As measured, ErPdBi (F-43m) has a Young's modulus of 110 GPa (half-Heusler, polycrystal, PEM). According to GGA-PBEsol, ErPdBi in F-43m has an orientation-averaged shear modulus G of 43.3 GPa, an effective isotropic Young modulus Y of 112 GPa, a Poisson's ratio of a randomly oriented polycrystal of 0.298, a single-crystal elastic constant C11 of 147 GPa, a single-crystal elastic constant C12 of 65.4 GPa and a single-crystal elastic constant C13 of 65.4 GPa. Measurements on Ti4Ni2O (Fd-3m) find a volume of 12.98 Å³/atom (diffraction). At the r2SCAN+rVV10 level, Ti4Ni2O in Fd-3m shows a mean atomic volume of 13 A^3/atom. At the GGA-PBEsol level, strontium thiogallate (SrGa2S4) in No. 70 shows a heat of formation of -1.2 eV/atom. Experimentally, VIr (Cmmm) has a volume of 13.67 Å³/atom (diffraction). According to PET-OMat (a learned potential that was trained on PBE), at its own relaxed structure and not DFT's, orthorhombic VIr has a mean atomic volume of 14 A^3/atom. Measurements on MgF2 (P42/mnm) find a highest zone-centre phonon of 511.2 cm⁻¹ (rutile, single crystal, 300 K, Raman spectroscopy). At the GGA-PBE level, rutile magnesium fluoride (remark: without LO-TO splitting) shows a top zone-centre optical mode of 487 cm^-1. According to HSEsol, yttrium gallium garnet (Y3Ga5O12) has a heat of formation of -2.8 eV/atom. In the lab, RuGa2 (Fddd) shows a = 8.19, c = 8.712 Å (orthorhombic TiSi2 type, ceramic, powder XRD, on the paper's own axes). According to B3LYP, RuGa2 in No. 70 has a cell parameter a of 4.807 Å, a lattice parameter b of 8.376 Å and a c-axis lattice parameter of 8.727 Å. Experimentally, NbC (Fm-3m) has a zone-centre TO phonon of 17 THz, or 567 cm⁻¹ (zone-centre optical mode, TO and LO not distinguished). At the HSE06+D3 level, rock-salt NbC in Fm-3m (remark: without LO-TO splitting) shows a top zone-centre optical mode of 580 cm^-1. At the evGW0 level, KIn(TeO3)2 in No. 62 (on the r2SCAN structure) shows a theoretical E_gap of 5.3 eV. According to HISS, calcium metavanadate (CaV2O6) in No. 12 (on the r2SCAN structure) has a theoretical min. direct gap of 5.31 eV. When BeSO4 (I-4) is measured, the volume is 11.59 Å³/atom (diffraction). According to SCAN, BeSO4 in I-4 has a mean atomic volume of 11 A^3/atom. Experiment gives CaO (Fm-3m) a volume of 13.95 Å³/atom (298 K, diffraction). At the AFQMC level, lime (calcium oxide) (on the r2SCAN structure) (remark: in a supercell of 8 atoms, carried to the infinite crystal by the RPA) shows a mean atomic volume of 14 A^3/atom.